L12 VPt<sub>3</sub>
functional: r2SCAN
formation energy: -0.5 eV/atom
expt.: VPt3 (I4/mmm): formation enthalpy -110 kJ/mol (direct synthesis calorimetry at 1473 K)